DFT results

* GaAs [#136]: HSE06 hybrid DFT mean atomic volume 24 Å3/atom [measured: GaAs (F-43m): volume = 22.59 Å³/atom (diffraction)]